First-principles data

* trigonal Te (space group P3221): PET-MAD-S 1.6 (machine-learned potential) (remark: doubtful: it relaxed to a cell whose proportions differ from the given one's by over 8%) mean atomic volume 36.6 Å³/atom [measured: volume 34.00 Å³/atom (diffraction)]
* beta-C2N3Na: PBEsol mean atomic volume 14.0 Å³/atom [measured: C2N3Na (P21/c): volume 12.49 Å³/atom (295 K, diffraction)]
* NbO5Ta (space group P4/nmm, No. 129): r2SCAN mean atomic volume 14.1 Å³/atom
* BeCd3S2Te2 (space group Pmm2, No. 25): r2SCAN mean atomic volume 26.8 Å³/atom
* AlBaIrO6 (space group P-31c, No. 163): SevenNet-0 (machine-learned potential) mean atomic volume 14.7 Å³/atom
* AuBa4Ni (space group C2/m, No. 12): LDA mean atomic volume 39.4 Å³/atom
* Ba2BiSbO6 (space group R-3), -1% biaxial strain in the (0001) plane: vdW-DF2 mean atomic volume 16.8 Å³/atom [measured: unstrained Ba2BiSbO6 (R-3): volume 15.66 Å³/atom (diffraction)]
* C4H10N4O2 (space group P21/c): rVV10 mean atomic volume 8.0 Å³/atom [measured: volume 8.16 Å³/atom (173 K, diffraction)]
* Hf4N4Nb (space group I4/m, No. 87), at 20 GPa: PET-OMAD-S (machine-learned potential) mean atomic volume 11.5 Å³/atom
* In2S2ScSi (space group C2/c, No. 15), at 1 GPa: SOGGA11 mean atomic volume 21.5 Å³/atom
* Bi2Cu2HfO4SSe (space group Cmcm, No. 63): PBEsol mean atomic volume 14.6 Å³/atom
* Ca2Fe2Ge2C (space group C2/m): PBEsol mean atomic volume 16.2 Å³/atom
* WV2CrN4 (space group Cmmm): N12 mean atomic volume 8.8 Å³/atom
* CoMnNi14 (space group Amm2, No. 38), -3.6% uniaxial strain along [010]: PBEsol mean atomic volume 10.3 Å³/atom
* C16H24Cl2N2O4 (space group P-1, No. 2): r²SCAN+D3(BJ) mean atomic volume 8.5 Å³/atom [measured: volume 8.71 Å³/atom (100 K, diffraction)]
* Mn3NbZn8 (space group P3m1, No. 156): PBEsol mean atomic volume 13.7 Å³/atom